DFT results

At the HSEsol level, scandium orthotantalate (P-4m2, No. 115) (at 9 GPa) shows a calculated direct gap Eg,dir of 4.441 eV.
At the GW (G0W0@PBE) level, zinc-blende BP (F-43m) (-1.5% uniaxial strain along [111]) shows a calculated direct gap Eg,dir of 4.133 eV. Measurements on BP (F-43m) find a smallest direct gap of 4.25 eV (film, photo- and electroreflectance).
According to PBEsol, Y4MgZnS8 (F-43m, No. 216) (+1.5% uniaxial strain parallel to [111]) has a calculated direct gap Eg,dir of 1.014 eV.
At the AM05 level, SnSrHf2O6 (P4/mmm) shows a calculated direct gap Eg,dir of 2.854 eV.
At the PBE level, Ge2As2S2Te3 (Cm, No. 8) (using the Ge2Sb2S2Te3 cell parameters) (remark: doubtful: the gap is so narrow that the bands may be crossed or inverted) shows a calculated direct gap Eg,dir of 0.330 eV.
At the vdW-DF-cx level, CaSc2Si2O8 (P-3c1, No. 165) shows a calculated direct gap Eg,dir of 4.750 eV.
At the HSE06@PBE level, SnGeSiN4 (I212121, No. 24) shows a calculated direct gap Eg,dir of 3.070 eV.
At the PW91 level, ScAlGa2N4 (R3m) shows a calculated direct gap Eg,dir of 1.993 eV.
According to PBE, Ga2PAs (Cm) (+1.5% biaxial strain in the (001) plane) has a calculated direct gap Eg,dir of 0.608 eV. Experiment gives GaP0.5As0.5 (alloy, F-43m) a smallest direct gap of 2.04 eV (polycrystal, 1e+17 carriers per cm³, 300 K, electroreflectance).
At the r2SCAN0 level, beta-trisilicon tetranitride (at 3 GPa) shows a calculated direct gap Eg,dir of 7.200 eV. In experiments on Si3N4 (c (cubic), Fd-3m) at ambient pressure, the band gap is 4.8 eV.
At the SCAN level, La2LuTaO7 (Cmmm) shows a calculated direct gap Eg,dir of 3.413 eV.
According to HSE06@PBE, Mo4S5Se3 (P3m1) has a calculated direct gap Eg,dir of 1.896 eV.
At the PBEsol level, Ag2ClBr (Imma, No. 74) (+1.2% (001) biaxial strain) shows a calculated direct gap Eg,dir of 0.740 eV.
At the GW (G0W0@PBEsol) level, CdZn3S4 (P3m1, No. 156) shows a calculated direct gap Eg,dir of 2.614 eV. In experiments on Cd0.25Zn0.75S (alloy, P63mc), the band gap is 3.2 eV (film, optical absorption).
At the r2SCAN+rVV10 level, AuAsP2O7 (C2) shows a calculated direct gap Eg,dir of 2.704 eV.
According to PBE0, HfSi2O6 (C222, No. 21) (-1.6% (100) biaxial strain) has a calculated direct gap Eg,dir of 7.594 eV.
At the HSE06@PBE level, CdZnS2 (R3m, No. 160) shows a calculated direct gap Eg,dir of 2.370 eV.
According to PBE+D3, calcium carbonate (Pnma, No. 62) (+1.6% (001) biaxial strain) has a calculated direct gap Eg,dir of 4.771 eV.
According to rev-vdW-DF2, beta-zirconium nitride iodide (biaxially strained by -1.5% in the (0001) plane, cell otherwise fixed) has a calculated direct gap Eg,dir of 1.727 eV.
At the GW (G0W0@PBE) level, tin(IV) oxide (P42/nmc, No. 137) shows a calculated direct gap Eg,dir of 1.924 eV. Experimentally, SnO2 (P42/mnm) has a band gap of 3.5 eV (n-type electrode).
At the PBE level, B2Al2P3As (Amm2, No. 38) shows a calculated direct gap Eg,dir of 0.425 eV.
According to PBE0@PBE, Zn8S7Se (P3m1, No. 156) (+2% uniaxial strain parallel to [0001]) has a calculated direct gap Eg,dir of 3.483 eV.
According to GW (G0W0@PBE), GaInN2 (P3m1, No. 156) has a calculated direct gap Eg,dir of 0.954 eV. Experiment gives In0.5Ga0.5N (alloy, wurtzite, P63mc) a band gap of 1.75 eV (film, 295 K, optical absorption).
At the GW (G0W0@PBE) level, 2H-carborundum shows a calculated direct gap Eg,dir of 4.996 eV. As measured, SiC (3C, F-43m) has a smallest direct gap of 5.8 eV (X5v-X1c critical point transition, assigned with band calculation, reflectivity).
According to PBE+D3, trigonal elemental selenium (P3221, No. 154) (-1.2% (10-10) biaxial strain) has a calculated direct gap Eg,dir of 0.712 eV. When unstrained Se (P3221) is measured, the smallest direct gap is 1.95 eV (at an unstated temperature).
According to revPBE+D3, GaSBr (Pmmn, No. 59) (-3.6% uniaxial strain parallel to [010]) has a calculated direct gap Eg,dir of 1.327 eV.
At the LDA+U level, Cs2CuBiF6 (P4/mmm, No. 123) shows a calculated direct gap Eg,dir of 1.104 eV.
At the PBE0 level, Ge3Si (P-6m2, No. 187) shows a calculated direct gap Eg,dir of 1.422 eV.
According to HSE06@PBE, cadmium monosulfide (P63mc, No. 186) (using the CdSe cell parameters) has a calculated direct gap Eg,dir of 1.766 eV. As measured, unstrained CdS (greenockite, P63mc) has a band gap of 2.4 eV.
At the r2SCAN level, Zn2SeTe (P3m1) (-3.6% uniaxial strain along [0001], other dimensions held) shows a calculated direct gap Eg,dir of 1.169 eV. In the lab, unstrained ZnSe0.5Te0.5 (alloy, F-43m) shows a band gap of 2.12 eV.
According to LDA, B2NP (P-6m2, No. 187) (at 6 GPa) has a calculated direct gap Eg,dir of 0.242 eV.
At the r2SCAN level, Si2N2O (Cmc21) (+3% biaxial strain in the (010) plane) shows a calculated direct gap Eg,dir of 4.876 eV.